compound & space group & case & functional & remark & result & experiment \\
\hline
tetragonal Ga$_{4}$AlPAs$_{4}$ (100) & I$\bar{4}$m2, #119 & thickness t = 6.0 Å & DFT (PBEsol) & - & average nearest-neighbour interatomic distance 2.416 Å; extent of the slab's atomic coordinates along the surface normal 4.511 Å; closest atom–atom distance 2.355 Å & - \\
β-germanium(IV) nitride (0001) & - & thickness t = 7.7 Å & DFT (PBE) & doubtful: it includes the strain energy of another functional's geometry & surface energy 1.91 J/m^2 & - \\
CdHgCl4 & C2/m & - & r²SCAN+D3(BJ) & - & theoretical E$_{g}$ 2.78 eV & - \\
triclinic Sn$_{6}$Ge$_{3}$Si$_{5}$ & P1, #1 & neutral missing Sn atom (site 6 of 6), periodic cell with 28 atoms & DFT (PBE) & - & density of states within about 0.4 eV of the Fermi energy 0.280 states/eV per atom & - \\
NbGeCSi & P3m1 & (11-20) surface, 5.5 Å film & PET-OMAD-S (machine-learned potential) & - & surface energy 1.34 J/m^2 & - \\
RuTi & - & (110) film, about 9 Å thick & r2SCAN meta-GGA & - & density of states within about 0.2 eV of the Fermi energy 0.636 states/eV per atom & - \\
monoclinic Hf$_{5}$ZrN$_{6}$ (hafnium zirconium nitride) & P2/m, #10 & neutral O interstitial defect, periodic cell with 24 atoms & DFT (PBEsol) & - & maximum host-atom displacement 0.247 Å & - \\
TaRhTe3S & - & sheet & PET-MAD-S 1.6 (machine-learned potential) & - & mixing energy relative to isostructural TaRhTe$_{4}$ and TaRhS$_{4}$ sheets -45.99 meV per atom & - \\
hexagonal ordered Mg$_{0.5}$Zn$_{0.5}$O (11$\bar{2}$0) & P$\bar{6}$m2, #187 & thickness t = 7.0 Å & HSE06@PBE & - & electron affinity χ 3.17 eV & - \\
Zr2TaTiSi8 & C222 & - & DFT (PBEsol) & - & average bond length from Ta to its 10 closest atoms 2.755 Å & - \\
monoclinic V$_{2}$MoO$_{8}$ (vanadium molybdenum oxide) & P2, #3 & - & DFT (PBEsol) & doubtful: it relaxed to a cell whose proportions differ from the given one's by over 8% & m$_{h}$* (harmonic average over directions) 1.902 m0 & - \\
cubic CsRbScTlCl$_{6}$ & F$\bar{4}$3m, #216 & - & DFT-LDA & - & CBM effective mass 1.20 m0 & - \\
cubic ordered Cd$_{0.25}$Zn$_{0.75}$Se & P$\bar{4}$3m, #215 & - & HSE06 hybrid DFT & - & theoretical E$_{g}$ 1.97 eV & Cd0.25Zn0.75Se (alloy, F-43m): band gap = 2.46 eV (film, 15 K, photoluminescence) \\
Sr₂HfNbO₆ (strontium hafnium niobium oxide) & P4/mmm & - & DFT (PBE) & - & lattice parameter a 5.802 Å; c 4.096 Å; density 6.535 g/cc; average nearest-neighbour interatomic distance 2.208 Å; average bond length from Nb to its 6 closest atoms 2.035 Å & - \\
rhombohedral InAlB$_{2}$P$_{4}$ & R3m, #160 & neutral missing Al atom, 32-atom cell, chemical potentials of the pure elements & DFT (PBE) & - & E$_{f}$ 2.46 eV & - \\
monoclinic Ti-Ta-Co compound Ti$_{2}$TaCo$_{3}$ & Cm, #8 & Nb substituting for Ta (11-fold site), doped with 16.7% niobium & r2SCAN meta-GGA & - & density of states within about 0.4 eV of the Fermi energy 0.888 states/eV per atom & - \\